Benchmark for NaCl-type PrN

Formation energy: calculated: r2SCAN+rVV10 -1.574 eV/atom; r2SCAN -1.501 eV/atom; PBE -1.239 eV/atom | measured: -321.3 kJ/mol, or -1.665 eV/atom (formation enthalpy, powder, 298 K, oxide melt solution calorimetry)
Volume: calculated: r2SCAN+rVV10 17.58 Å³/atom; r2SCAN 17.73 Å³/atom; PBE 17.84 Å³/atom | measured: 16.93 Å³/atom (diffraction); 16.73 Å³/atom (diffraction)
Density: calculated: r2SCAN+rVV10 7.32 g/cm³; r2SCAN 7.25 g/cm³; PBE 7.21 g/cm³ | measured: 7.465 g/cm³ (X-ray); 7.46 g/cm³ (cubic, 298 K)